Calculated properties

Formula; Space group; System; Method; Mean atomic volume [Å³ per atom]; measured
Ca3CTe; Pm-3m; uniaxial strain ε = -1.5% along [001]; DFT-PBEsol; 24; -
zinc-blende ZnS; -; -; DFT-r2SCAN; 19; volume = 19.09 Å³/atom (diffraction)
MgW2; Fd-3m; -; DFT-PBE; 18; -
La3Co4In2Sn2; Immm; -; DFT-PBE; 23; -